MgCo2O4 (space group Fd-3m) by DFT-LDA -> calculated min. direct gap 0.724 eV
B2 BaSe by DFT (r2SCAN) -> calculated min. direct gap 1.839 eV [observed: BaSe (NaCl type, Fm-3m): smallest direct gap 3.66 eV (single crystal, 2 K, direct gap at X point)]
CF₃I₃Si (space group C2/m, No. 12), at p = 4.5 GPa by rVV10 -> calculated min. direct gap 2.179 eV
C₂₂H₁₄N₂ (space group P2₁/c, No. 14), at p = 4.5 GPa by r2SCAN+D3(BJ) -> calculated min. direct gap 2.055 eV
ordered Hf₀.₇₅Ti₀.₂₅O₂ (space group I-42m, No. 121) by hybrid DFT (HSE06) -> calculated min. direct gap 5.404 eV
ferroelectric LiO₃Ta (space group R3c, No. 161), shear strain of +1.12% between the [0001] and [11-20] directions by DFT (PBEsol) -> calculated min. direct gap 3.711 eV [observed: unstrained LiO3Ta (R3c): smallest direct gap 4.9 eV (298 K)]
ScYAl2O6 (space group P-3m1) by GW (G₀W₀@PBE) -> calculated min. direct gap 6.155 eV
cubic BaO₃Ti (space group Pm-3m, No. 221) by DFT-LDA -> calculated min. direct gap 1.865 eV [observed: band gap 3.41 eV (thermal gap from high-temperature equilibrium conductivity (above 600 C), conductivity minimum vs PO2)]
BiSbSe₃ (space group Cc, No. 9) by hybrid DFT (HSE06) -> calculated min. direct gap 1.191 eV
ordered Sn₀.₅Ge₂Si₀.₅N₄ (space group I-4, No. 82) by RS-DDH -> calculated min. direct gap 3.381 eV
AlKO₆Zr₂ (space group Pmmm, No. 47) by vdW-DF-cx -> calculated min. direct gap 2.455 eV
C₂H₇N₃O₂ (space group P-1, No. 2) by HISS -> calculated min. direct gap 5.709 eV
C₄H₆ (space group C2/m, No. 12), (001) plane strained biaxially by -0.75% by rVV10 -> calculated min. direct gap 4.743 eV
BaCa₂FO₄Sc (space group I4/mcm, No. 140) by hybrid DFT (HSE06) -> calculated min. direct gap 5.701 eV
orthorhombic Br₃CsPb, [010] axis strained uniaxially by -1.6% by SOGGA11-X -> calculated min. direct gap 5.445 eV, median energy of optical excitations 9.007 eV
Al₃Ge₂NbO₁₄Sr₃ (space group P321, No. 150), with the lattice vectors of Sr₃Ga₃Ge₂NbO₁₄ by hybrid DFT (HSE06) -> calculated min. direct gap 5.545 eV
Ag₂SeSiTe₂ (space group Cmc2₁, No. 36), +1.6% biaxial (100) strain at constant perpendicular cell length by PBE0 -> calculated min. direct gap 1.972 eV
Cl₅Cs₂Tl (space group I4mm, No. 107), [110] axis strained uniaxially by -0.75% by HLE16 -> calculated min. direct gap 2.862 eV
Sb4Ta2O11 (space group P-1) by mBJ -> calculated min. direct gap 3.513 eV
C13H6Se12 (space group P-1) by HSE06+D3(BJ) -> calculated min. direct gap 1.578 eV
KLaO₆SnZr (space group I-4, No. 82), (110) plane strained biaxially by -2% by HSE06@PBE -> calculated min. direct gap 6.332 eV
SnO (space group Pmn21), -1.5% biaxial strain in the (100) plane, other dimensions held by LDA (VWN) -> calculated min. direct gap 1.957 eV [observed: unstrained SnO (P4/nmm): smallest direct gap 2.5 eV]
zircon-type O₄ScV (space group I4₁/amd, No. 141), (110) plane strained biaxially by +3% by DFT (PBEsol) -> calculated min. direct gap 2.502 eV [observed: unstrained O4ScV (I41/amd): optical gap 3.49 eV (77 K, lowest band of the luminescence excitation spectrum)]
cubic O₃SrTi, (111) plane strained biaxially by +1.2% by GW (G₀W₀@r2SCAN) -> calculated min. direct gap 3.686 eV [observed: unstrained O3SrTi (perovskite, Pm-3m): smallest direct gap 3.75 eV (ellipsometry)]